Computed values

| formula | symmetry | system | theory | remark | result | observed |
|---|---|---|---|---|---|---|
| BiScO3 | R32 | - | PBEsol | - | calculated band gap E_g 2.15 eV | - |
| YLu3Ni4Sb4 | P-43m | at 3 GPa | MACE-MPA-0 (machine-learned potential) | - | lowest optical phonon frequency at Γ (imaginary shown as negative) 82.73 cm-1 | - |
| ScCuCr2S4 | P4/mmm | - | PBE | - | formation energy -0.64 eV atom⁻¹ | - |
| SiGe | P21 | - | PBE | - | average volume per atom 22.0 A^3/atom | - |
| tin(II) sulfide (SnS) | Pnma | - | PBEsol | - | lowest optical phonon frequency at Γ (imaginary shown as negative) 39.54 cm-1 | - |
| ordered Zr0.5Ti0.5Si | Pmn2_1 | (001) in-plane biaxial strain of +0.5% | PBE | - | DOS within ~0.2 eV of E_F 0.301 states/eV per atom; strain-induced change in total energy 0.693 meV/atom; mean in-plane normal stress in the tension-positive convention 1.506 GPa | - |
| Sn2Pd2TiZr | P-4m2 | at a pressure of 6 GPa | GW (G0W0@PBE) | - | calculated E_g (direct) 0.618 eV | - |
| NaPb3 | Pm-3m | - | AM05 | - | average volume per atom 29.3 A^3/atom | volume = 28.93 Å³/atom (diffraction) |
| ordered Mg0.5Zn0.5O | Pmmn | - | PBEsol | without LO-TO splitting | top zone-centre optical mode 527 cm-1 | - |
| Hg2SSe | P3m1 | +2.4% biaxial strain in the (0001) plane | PBE | - | strain-induced change in total energy 7.975 meV/atom; mean in-plane normal stress in the tension-positive convention 1.828 GPa | - |
| zinc-blende boron nitride | - | - | HSE06@PBE | - | calculated E_g (direct) 10.57 eV | BN (hexagonal (layered), P63/mmc): smallest direct gap = 6.42 eV (film, 300 K, photocurrent excitation spectroscopy) |
| TaSi | Cmmm | - | MACE-MPA-0 (machine-learned potential) | - | average volume per atom 15.5 A^3/atom | - |
| V2MnSrO7 | P2_1 | - | PBE+U | - | average volume per atom 14.6 A^3/atom | - |
| ordered In0.25Ga0.75Te | P3m1 | (0001) in-plane biaxial strain of +1.6% | PBE+D3(BJ) | - | out-of-plane strain ε_⊥ for the (0001) orientation -1.395 % | - |
| Ag3Ca3SbPAs | P-6 | (0001) in-plane biaxial strain of +0.5% | PBEsol | - | out-of-plane strain ε_⊥ for the (0001) orientation -0.392 % | - |
| Nb2CrCN2 | Immm | (001) in-plane biaxial strain of +3.6% | PBE | - | DOS within ~0.2 eV of E_F 0.582 states/eV per atom; spin polarization near the Fermi level 32.52 %; largest local magnetic moment (spin contribution) 2.776 Bohr magnetons | - |
| ScB2N3 | Amm2 | cell parameters taken from AlB2N3 | optB88-vdW | - | calculated band gap E_g 0.41 eV | - |
| GaNbO2Se2 | Cmmm | - | CHGNet 0.3.0 (machine-learned potential) | - | arithmetic mean of the Voigt and Reuss shear moduli 24.80 GPa; VRH Young's modulus 67.67 GPa; isotropic Poisson ratio (VRH) 0.364; polycrystalline longitudinal sound velocity 4.488 km s⁻¹; transverse acoustic velocity v_T in polycrystalline form 2.073 km s⁻¹; elastic Debye temperature θ_D 270.9 K | - |
| rock-salt ScN | Fm-3m | - | r²SCAN | - | calculated band gap E_g 0.35 eV | band gap = 0.9 eV |
| rock-salt vanadium monohydride | Fm-3m | - | LDA | - | average volume per atom 7.3 A^3/atom | - |
| Al3Ni3TaTi | R3m | - | PET-OMat-S (machine-learned potential) | - | formation energy -0.41 eV atom⁻¹ | - |
| Zr3Si3N8 | P-6 | - | HSE06 | - | calculated band gap E_g 3.23 eV | - |
| ZrTa3AlC5 | R3m | -2.25% uniaxial strain along [0001] | MACE-MPA-0 (machine-learned potential) | - | strain-induced change in total energy 8.170 meV/atom; axial stress under uniaxial loading (tensile positive) -10.16 GPa | - |
| SnCdZn3Ag3 | Pmm2 | (100) in-plane biaxial strain of +1.6% | rev-vdW-DF2 | doubtful: the k-mesh, or the interpolation on it, may be too coarse | DOS within ~0.2 eV of E_F 0.289 states/eV per atom | - |